First-principles data

formula  space group  functional  mean atomic volume [Å³/atom]  experiment
Au$_{12}$CrMg$_{3}$  No. 123  DFT (r2SCAN)  17.2  -
langbeinite-type thallium cadmium sulfate  -  DFT (r2SCAN)  14.8  volume = 14.89 Å³/atom (295 K, diffraction)
Al$_{11}$IrMg$_{17}$  No. 8  DFT (r2SCAN)  19.2  -
Br$_{2}$I$_{4}$Na$_{3}$Sc  No. 5  r2SCAN+rVV10  33.8  -